- Nd3Te4 (I-43d): PBEsol, at 300 K with vibrations atomic volume at 300 K with phonon contributions (PBEsol) 29.96 Å³/atom [lab value: volume = 29.95 Å³/atom (diffraction)]
- GaNaTe2 (I4/mcm): PBEsol, at 300 K with vibrations atomic volume at 300 K with phonon contributions (PBEsol) 28.42 Å³/atom
- In8CoTm2 (P4/mmm): PBEsol, at 300 K with vibrations atomic volume at 300 K with phonon contributions (PBEsol) 22.23 Å³/atom
- BaMn2O(PO4)2 (C2): PBEsol, at 300 K with vibrations atomic volume at 300 K with phonon contributions (PBEsol) 13.35 Å³/atom
- Pd7Np (Fm-3m): PBEsol, at 300 K with vibrations atomic volume at 300 K with phonon contributions (PBEsol) 15.75 Å³/atom
- CoMoSi (Pnma): PBEsol, at 300 K with vibrations atomic volume at 300 K with phonon contributions (PBEsol) 12.37 Å³/atom
- thallium gallium telluride (TlGaTe2) (I4/mcm): PBEsol, at 300 K with vibrations atomic volume at 300 K with phonon contributions (PBEsol) 30.25 Å³/atom [lab value: volume = 30.48 Å³/atom (diffraction)]
- Co6Ta2B (Fm-3m): PBEsol, at 300 K with vibrations atomic volume at 300 K with phonon contributions (PBEsol) 11.03 Å³/atom
- rhombohedral germanium monotelluride: PBEsol, at 300 K with vibrations atomic volume at 300 K with phonon contributions (PBEsol) 26.49 Å³/atom [lab value: GeTe (Fm-3m): volume = 26.81 Å³/atom (diffraction)]
- CoNiSi4 (R-3m): PBEsol, at 300 K with vibrations atomic volume at 300 K with phonon contributions (PBEsol) 12.78 Å³/atom
- Mn2Fe3Al4 (P-3m1): PBEsol, at 300 K with vibrations atomic volume at 300 K with phonon contributions (PBEsol) 12.08 Å³/atom